Computed values

m-HfO2, +5.4% [001]/[010] shear strain by PBE -> energy relative to the unstrained cell 9.559 meV/atom, shear stress 4.755 GPa
PtPdSi4 (R-3m), +3% shear strain between [1-100] and [0001] by PET-MAD-S 1.6 (machine-learned potential) -> energy relative to the unstrained cell 0.679 meV/atom, shear stress 0.520 GPa
Cu (Fm-3m) by PBE -> density of states within about 0.2 eV of the Fermi level 0.306 states/eV per atom, mean Fermi velocity 10.88 10⁵ m/s, shear modulus (Hill average) 49.45 GPa, Young's modulus (Hill average) 132.5 GPa, elastic constant C11 171.9 GPa, elastic constant C12 120.7 GPa; vs expt.: shear modulus 45 GPa (fcc), Young's modulus 130 GPa (fcc), C11 168.4 GPa (cubic, single crystal, 298 K), C12 122.1 GPa (fcc)
MgZnO2 (P3m1), +0.5% biaxial strain in the (0001) plane by PBEsol -> lowest optical phonon at the zone centre (negative if imaginary) 131.7 cm⁻¹, mean electronic relative permittivity 3.815
Na1 Si1 (C2/c), (001)-plane biaxial strain: +2.4% by PBEsol -> lattice constant a 12.17 Å, lattice constant b 6.538 Å, lattice constant c 10.90 Å, density 1.792 g/cm³, mean distance to the nearest neighbour 2.655 Å, shortest distance from Si to its first shell of neighbours 2.392 Å; vs expt.: Na1 Si1 (C2/c): a = 12.157, b = 6.549, c = 11.159 Å (powder XRD, on the paper's own axes)
Ba1 P2 Pd2 (P4/mmm), in the unit cell of BaPd2As2 by PBE -> density of states within about 0.2 eV of the Fermi level 0.224 states/eV per atom
Mn2AuZn (P4/mmm), +2.25% uniaxial strain along [110], other dimensions held by PBE (remark: not the ground state) -> density of states within about 0.2 eV of the Fermi level 0.604 states/eV per atom, mean Fermi velocity 4.503 10⁵ m/s, spin polarisation near the Fermi level -43.53 %, largest spin moment on one atom 3.712 μB, energy relative to the unstrained cell 4.148 meV/atom, uniaxial stress, positive in tension 3.799 GPa
Mo3 S8 W1 (Cm) by PBE+D3(BJ) -> volume 17.3 Å³ per atom
Mg6 O12 Se1 Te1 (R-3) by PBE0@PBE -> calculated band gap 5.42 eV
Pt2PdNiSi4 (Pm) by MACE-MPA-0 (machine-learned potential) -> formation energy -0.61 eV per atom
As9 Cr1 Ho4 (C2/m) by PBE -> volume 21.0 Å³ per atom
B2 O7 Sc2 Sr1 (R32) by MACE-MPA-0 (machine-learned potential) -> shear modulus (Hill average) 19.33 GPa, Young's modulus (Hill average) 53.11 GPa, elastic constant C11 102.4 GPa, elastic constant C12 46.63 GPa, elastic constant C13 48.03 GPa, elastic constant C33 148.0 GPa
Al3 Ta1 (Pm-3m) by PBE -> volume 16.0 Å³ per atom; vs expt.: Al3 Ta1 (I4/mmm): volume 15.75 Å³/atom (293 K, diffraction)
Co2 Cu2 Ni1 (Imm2), (010)-plane biaxial strain: +0.5% by MACE-MPA-0 (machine-learned potential) -> energy relative to the unstrained cell 0.422 meV/atom, mean in-plane stress, positive in tension 1.171 GPa
Cd4 Hg1 S5 (Cm) by SCAN -> calculated band gap 1.07 eV
vacancy-ordered double perovskite Cs2HfI6, (110)-plane biaxial strain: +1% by PBEsol -> density 5.161 g/cm³, mean distance to the nearest neighbour 3.102 Å, shortest distance from Hf to its first shell of neighbours 2.829 Å, longest distance from Hf to its first shell of neighbours 2.833 Å, strain normal to the (110) plane -0.558 %
SnSi2O6 (C222) by LDA -> calculated band gap 3.06 eV
Al1 In2 Sb3 (I-4m2) by r²SCAN (remark: without LO-TO splitting) -> highest zone-center phonon 309 cm⁻¹
As1 Mg1 Na1 (P4/nmm) by PBEsol (remark: doubtful) -> mean electronic relative permittivity 8.236, long-wavelength refractive index (mean over directions) 2.870
Hf1 O4 Sn1 (Cmmm), (001)-plane biaxial strain: +0.8% by CHGNet 0.3.0+D3(BJ) (machine-learned potential) (remark: without LO-TO splitting) -> highest zone-center phonon 669 cm⁻¹
Bi1 P1 S4 (I-4), in the unit cell of InPS4 by LDA (remark: doubtful) -> elastic constant C44 -105.5 GPa
MnZnOTe (P3m1) by HSE06 -> magnetic moment 1.25 μB per atom
S4 V1 W1 (P-6m2), at a pressure of 1 GPa by PBE+D3(BJ) -> density of states within about 0.2 eV of the Fermi level 0.310 states/eV per atom, spin polarisation near the Fermi level -37.99 %, largest spin moment on one atom 0.662 μB
NiAs-type NbS by PBE -> density of states within about 0.2 eV of the Fermi level 1.322 states/eV per atom, mean Fermi velocity 2.860 10⁵ m/s
Al1 Ga1 In1 P3 (Imm2) by optB88-vdW -> electron effective mass 0.14 electron masses
clausthalite (PbSe), (111)-plane biaxial strain: -1% by PET-OMAD-S (machine-learned potential) -> lowest optical phonon at the zone centre (negative if imaginary) 47.42 cm⁻¹
ZrTi3N4 (Cmmm), +0.8% biaxial strain in the (001) plane by r²SCAN -> density of states within about 0.2 eV of the Fermi level 0.419 states/eV per atom, energy relative to the unstrained cell 2.273 meV/atom, mean in-plane stress, positive in tension 4.534 GPa
Al3 Co1 Cu2 (P4mm), at a pressure of 1.5 GPa by PBE -> density of states within about 0.2 eV of the Fermi level 0.483 states/eV per atom
Bi2 Se1 Te1 (P3m1), uniaxially strained by -1.5% along [1-100] by GFN1-xTB (tight binding) -> volume 28.7 Å³ per atom
CdI2-type MgI2 by GW (G0W0@PBE) -> calculated band gap 5.21 eV
As1 F1 Mg2 (R-3m), at a pressure of 10 GPa by PBEsol -> density 4.105 g/cm³, mean distance to the nearest neighbour 2.132 Å, mean distance from the Mg site to its first shell of neighbours 2.676 Å
GaS (R-3m), -3% uniaxial strain along [1-100], other dimensions held by rev-vdW-DF2 (remark: doubtful: it includes the strain energy of another functional's geometry) -> energy relative to the unstrained cell 6.918 meV/atom